First-principles data

At the GGA-PBE level, ZnMnNa$_{2}$Sb$_{2}$ (space group #115) (+3% biaxial strain in the (001) plane) shows a largest spin moment on one atom of 3.855 μB, an energy relative to the unstrained cell of 7.917 meV/atom and a mean in-plane stress, positive in tension of 1.681 GPa.

At the LDA level, MoWO$_{6}$ (space group #103) (-2.25% biaxial strain in the (001) plane) (remark: doubtful) shows a mean electron mass of 0.24 electron masses.

At the GGA-PBE level, Zn4CuMgO6 (space group No. 156) (+1.5% isotropic strain within the (0001) plane) (remark: doubtful: the average over energy may be far from the value at the Fermi level itself, and can even change the other way) shows a density of states within about 0.4 eV of the Fermi level of 0.247 states/eV per atom.

According to GGA-PBEsol, Sn$_{2}$CuAuNi$_{4}$ (space group #38) (-0.5% uniaxial strain along [100]) has a density of states within about 0.2 eV of the Fermi level of 0.582 states/eV per atom, an energy relative to the unstrained cell of 0.107 meV/atom and a uniaxial stress, positive in tension of -0.596 GPa.

At the HSE06@PBE level, YLaO$_{3}$ (space group #164) (+1.6% biaxial strain in the (0001) plane, other dimensions held) shows a calculated smallest direct gap of 5.665 eV.

At the GGA-PBEsol level, SrZrO3 (space group Pnma) shows a lattice constant a of 5.821 Å, a lattice constant b of 8.172 Å, a lattice constant c of 5.766 Å, a density of 5.493 g/cm³, a mean distance to the nearest neighbour of 2.176 Å and a shortest distance from Zr to another atom of 2.094 Å. In experiments on it, a = 5.804, b = 8.213, c = 5.808 Å (powder X-ray diffraction, on the paper's own axes) and the density is 5.45 g/cm³.

According to HSE06@PBE, GaInN$_{2}$ (space group #115) (-3% biaxial strain in the (001) plane, other dimensions held) has a calculated smallest direct gap of 1.428 eV. Experiment gives In0.5Ga0.5N (alloy, wurtzite, P63mc) a band gap of 1.75 eV (film, 295 K, optical absorption).

At the GFN1-xTB (tight binding) level, 4H-SiC (-0.5% biaxial strain in the (0001) plane) shows a volume of 11.2 Å³ per atom. Measurements on unstrained SiC (R3m) find a volume of 10.36 Å³/atom (diffraction).

According to r²SCAN, VTi$_{2}$HfO$_{8}$ (space group #6) (+2.4% uniaxial strain along [100], other dimensions held) has a net moment of 0.08 μB per atom.

According to RPBE, Ba3C (space group P63/mcm) has a density of states within about 0.2 eV of the Fermi level of 0.715 states/eV per atom.

At the SevenNet-0+D3(BJ) (machine-learned potential) level, Sn$_{2}$KRbO$_{3}$ (space group #166) (-1% biaxial strain in the (0001) plane) shows a lowest optical phonon at the zone centre (negative if imaginary) of -33.87 cm⁻¹.

According to GGA-PBEsol, rock-salt AgI has a Poisson's ratio (Hill average) of 0.365, a longitudinal speed of sound in a polycrystal of 3.005 km/s, a transverse speed of sound in a polycrystal of 1.387 km/s and an elastic Debye temperature of 155.5 K. In the lab, AgI (B3, F-43m) shows a longitudinal speed of sound of 2.28 km/s (polycrystal). In the lab, AgI (phase not stated) shows a transverse speed of sound of 0.88 km/s (298 K). In the lab, AgI (zincblende, F-43m) shows a Debye temperature of 134 K. In the lab, AgI (β, P63mc) shows a Poisson's ratio of 0.4.